According to PBE0@PBE, zinc-blende ZnS(110) surface (F-43m) (thickness t = 5.7 Å) has a theoretical E_g of 4.3 eV. In experiments on bulk ZnS (zincblende, F-43m), the band gap is 3.54 eV (300 K, direct).
According to r2SCAN, LiNbO3-type lithium metatantalate has a theoretical E_g of 4.4 eV. Experimentally, it has a band gap of 4.7 eV.
According to LDA, a (100) slab of germanium monotelluride (GeTe) (thickness ≈ 12 Å) has a theoretical E_g of 0.4 eV.
According to HSE06@PBE, a (010)-oriented surface of caesium peroxide (CsO) (Immm) (thickness t = 6.4 Å) has a theoretical E_g of 2.6 eV.
According to HSEsol, the (10-10) surface of hexagonal diamond Si (P63/mmc) (6.6 Å film, hydrogen-capped) has a theoretical E_g of 1.7 eV. Experimentally, bulk Si (4-layer polytype, P63/mmc) has a band gap of 1.2 eV (optical transmission).
At the PBE level, the (101) surface of CsMn2P2 (I4/mmm) (7.4 Å film) shows a theoretical E_g of 0.0 eV.
At the LDA level, ordered Sn0.5Ge0.5O2 (P2_1/c) shows a theoretical E_g of 0.8 eV.
At the PBE level, yttrium monoaluminate (YAlO3) (R-3c) shows a theoretical E_g of 5.2 eV.